Simulation summary

Measurements on unstrained AlP (F-43m) find a static permittivity of 9.8 (compilation). We ran r²SCAN on B3 AlP (+4.5% [110]/[001] shear strain) and found that its static dielectric constant is 9.5.